Formula & Symmetry & System & measured & Theory & Result \\
\hline
Mo2SeS3 & P21/m & - & - & HSE & calculated minimum vertical gap between the valence and conduction bands 1.92 eV \\
tetragonal Li$_{2}$MgO$_{4}$Pb & I$\bar{4}$m2, #119 & - & - & r²SCAN & calculated minimum vertical gap between the valence and conduction bands 2.18 eV \\
K2MnF6 & Fm-3m & - & - & HSE & calculated minimum vertical gap between the valence and conduction bands 5.80 eV \\
monoclinic Cu$_{2}$Se$_{3}$SiTeZn & Cm, #8 & - & - & HSE & calculated minimum vertical gap between the valence and conduction bands 1.38 eV; calculated E$_{gap}$ with SO coupling 1.30 eV \\
rhombohedral Ba$_{3}$Cr$_{2}$S$_{6}$ & R$\bar{3}$c, #167 & - & - & HSE & calculated minimum vertical gap between the valence and conduction bands 2.18 eV \\
tetragonal Co$_{2}$InMg$_{2}$ & P4/mbm, #127 & - & - & r²SCAN & calculated minimum vertical gap between the valence and conduction bands 0.33 eV \\
Cd5OS4 & I-4m2 & - & - & HSE & calculated minimum vertical gap between the valence and conduction bands 1.72 eV; ρ 5.04 g/cm3; signed distance to the hull of all other phases (positive above) 40 meV per atom \\
LiYMgTeO6 & P21 & no spin & - & r²SCAN & calculated minimum vertical gap between the valence and conduction bands 4.12 eV \\
monoclinic AsN$_{9}$ & P2$_{1}$/c, #14 & - & - & HSE & calculated minimum vertical gap between the valence and conduction bands 4.83 eV; calculated E$_{gap}$ with SO coupling 4.82 eV; ρ 1.81 g/cm3; signed distance to the hull of all other phases (positive above) 772 meV per atom \\
orthorhombic CdGeLi$_{2}$S$_{4}$ & Pmn2$_{1}$, #31 & - & optical gap 3.15 eV (powder, direct, diffuse reflectance), band gap 3.15 eV & r2SCANh & calculated minimum vertical gap between the valence and conduction bands 3.49 eV; calculated E$_{gap}$ with SO coupling 3.48 eV; ρ 3.20 g/cm3; signed distance to the hull of all other phases (positive above) -11 meV per atom \\
Ba2BiSbO6 & R-3 & - & - & HSE & calculated minimum vertical gap between the valence and conduction bands 3.98 eV \\
rhombohedral Ag$_{2}$O$_{11}$Ta$_{4}$ & R$\bar{3}$c, #167 & - & band gap 3.9 eV (powder) & HSE & calculated minimum vertical gap between the valence and conduction bands 4.22 eV; calculated E$_{gap}$ with SO coupling 4.12 eV; ρ 9.00 g/cm3; signed distance to the hull of all other phases (positive above) -18 meV per atom \\
SrAgO2 & C2/m & - & - & HSE & calculated minimum vertical gap between the valence and conduction bands 2.01 eV; ρ 6.10 g/cm3; signed distance to the hull of all other phases (positive above) 23 meV per atom \\
CsZnTiOF5 & Imma & - & - & HSE & calculated minimum vertical gap between the valence and conduction bands 4.99 eV; calculated E$_{gap}$ with SO coupling 4.98 eV; ρ 4.20 g/cm3; signed distance to the hull of all other phases (positive above) 22 meV per atom \\
wurtzite-derived MoN$_{4}$Zn$_{3}$ & - & - & - & HSE & calculated minimum vertical gap between the valence and conduction bands 3.68 eV; ρ 5.93 g/cm3; signed distance to the hull of all other phases (positive above) -69 meV per atom \\
ScPO4 & C2221 & - & - & HSE & calculated minimum vertical gap between the valence and conduction bands 6.72 eV \\